DFT results

According to PBE+D3(BJ), Na4MgTe2BrCl (No. 107) has a formation enthalpy of -1.2 eV atom⁻¹.
According to PBE+D3(BJ), Sn2S3Se (No. 26) has a unit cell dimension a of 3.712 Å, a cell parameter along the b axis of 6.421 Å and a c-axis length of 11.80 Å.
At the vdW-DF-C09 level, a neutral V_Se center in MoSeTe (No. 164) (biaxially strained by +1.2% in the (0001) plane (ordered-cell indices), supercell of 24 atoms, chemical potentials of the pure elements) (remark: doubtful: it includes the strain energy of another functional's geometry) shows a ΔEf of 3.7 eV.
At the DFT (PBE) level, Mg2Cd4SSe5 (No. 156) shows a formation enthalpy of -0.8 eV atom⁻¹.
According to DFT (PBE), the (010) face of M'-type YTaO4 (16.3 Å slab) has an ionization potential of 7.5 eV.
According to DFT-LDA, In5NAs4 (No. 160) has a DOS near EF (about ±0.2 eV) of 0.109 states/eV per atom.
At the PET-MAD-S 1.6 (machine-learned potential) level, K9Te3HF2 (P-3m1) shows a Hill shear modulus of 13.91 GPa, a modulus of elasticity (Hill average) of 34.26 GPa, a highest Gamma-point phonon wavenumber of the calculated cell of 670.6 1/cm and an alloy formation enthalpy from the Pm-3m parent compounds K3TeF and K3TeH of -1.458 meV per atom.
At the DFT (PBEsol) level, the (010) face of SnSiO4 (No. 14) (6.8 Å slab) shows a mean nearest-neighbour distance of 1.786 Å, a slab thickness between the outermost nuclei of 6.474 Å and a min. internuclear distance of 1.685 Å.
At the DFT (PBEsol) level, a neutral V_Hf center (site 1 of 2) in Hf2Zr2C3 (No. 160) (28-atom supercell) shows a DOS near EF (about ±0.4 eV) of 0.519 states/eV per atom.
According to DFT-LDA, Pb2Si3C5 (No. 5) has an electron effective mass of 0.31 m0.
At the DFT (PBEsol) level, the (0001) face of AuInSn (No. 166) (22.9 Å slab) shows a work function of 4.2 eV.
According to MACE-MPA-0 (machine-learned potential), the (001) face of cristobalite-type GeO2 (No. 92) (9.1 Å slab) has a surface formation energy of 1.3 J/m^2.
According to PBE+D3, ilmenite-type ZnSnO3 (R-3) has a formation enthalpy of -1.6 eV atom⁻¹.
According to DFT (PBEsol), the (100) face of δ-Ni2Si (9.8 Å slab) has a DOS near EF (about ±0.2 eV) of 0.480 states/eV per atom.
At the r2SCAN meta-GGA level, the (10-10) face of β-Pt2Si (22.5 Å slab) shows a mean nearest-neighbour distance of 2.404 Å, a slab thickness between the outermost nuclei of 20.91 Å and a min. internuclear distance of 2.300 Å.
According to DFT (PBEsol), the (100) surface of Ba2ZrS4 (I4/mmm) (4.9 Å film) has an ionization potential of 4.8 eV.
At the DFT (PBEsol) level, an Al_Ga center in Co3Ga (No. 194) (1/6 substitution) shows a ΔE_sub of -0.4 eV.
According to DFT-LDA, RbFeCl3 (No. 194) has a magnetization M of 0.8 μB per atom.
At the HSE03 level, Hf2ZrSSe5 (No. 8) shows a theoretical band-gap energy of 1.0 eV.
At the DFT (PBEsol) level, CaGa2P2 (No. 194) (remark: doubtful: the gap is so narrow that the bands may be crossed or inverted) shows a theoretical smallest direct gap of 0.645 eV.
At the PBE+D3(BJ) level, Mg3Zn2O5 (C2/m) shows a theoretical smallest direct gap of 3.026 eV.
At the DFT (PBE) level, a neutral V_O center (next to 1 Ti) in orthorhombic perovskite BaTiO3 (30-atom supercell) (remark: doubtful: the moment doesn't fit the electron count, so bands are partly filled on this k-mesh) shows a net magnetic moment of the simulation cell (spin only) of 1.002 μB and a maximum site-projected spin moment of 0.099 μB.
At the DFT (PBEsol) level, a (0001) surface slab of FeRu3 (t ≈ 8 Å, outermost Fe atoms replaced with Pd) (remark: doubtful) shows a magnetization M of 0.0 μB per atom.
According to DFT (PBE), the (11-20) surface of alpha-NaFeO2 (R-3m) (7.6 Å film) (remark: not the ground state) has a magnetization M of 1.0 μB per atom.
At the r2SCAN meta-GGA level, the (11-20) face of ScAlO3 (No. 161) (5.1 Å slab) shows a conduction band minimum below the vacuum level of 2.6 eV.
At the rVV10 level, a neutral Sb_S center (6-fold site) in GeSb2S2Te2 (No. 160) (28-atom supercell) shows an avg. 1NN radial relaxation around the defect (+ outward, − inward) of 0.103 Å and a greatest distance moved by any host atom of 0.286 Å.
At the PET-MAD-S 1.6+D3(BJ) (machine-learned potential) level, InGaS2 (No. 186) shows a lowest optical phonon frequency at Γ (imaginary shown as negative) of 23.09 1/cm.
At the r2SCAN meta-GGA level, an Al_Si center (site 4 of 4) in SnSi4C5 (No. 160) (1/16 substitution) (remark: doubtful: it includes the strain energy of another functional's geometry) shows a ΔE_sub of 0.8 eV.
At the vdW-DF-C09 level, the (10-10) face of α-NiS (No. 194) (5.9 Å slab) shows a work function of 5.3 eV.
Experiment gives GaTe0.5Se0.5 (alloy, monoclinic, C2/m) a band gap of 1.8 eV (nanostructure, photoluminescence). According to HSE06@PBE, a two-dimensional (2D) nanosheet of Ga2TeSe (No. 156) (3 layers thick) has a theoretical smallest direct gap of 1.404 eV.
According to rev-vdW-DF2, a Cl_Te center (site 2 of 3) in W2SeTe3 (No. 156) (8.33% Cl-doped) has a unit cell dimension a of 3.444 Å, a c-axis length of 13.89 Å, an average bond length at the dopant site (3 nearest neighbors) of 2.499 Å and a change in cell volume per atom of -1.563 %.
At the DFT (PBEsol) level, a Ge_Al center (site 2 of 5) in WCrAl10 (No. 149) (1/30 substitution) shows a DOS near EF (about ±0.4 eV) of 0.261 states/eV per atom.